DFT results

zinc-blende InP [F-43m], +1.2% uniaxial strain along [111] by GFN1-xTB (tight binding) -> volume per atom 27 Å^3/atom; vs experiment: unstrained InP (F-43m): volume = 25.41 Å³/atom (diffraction)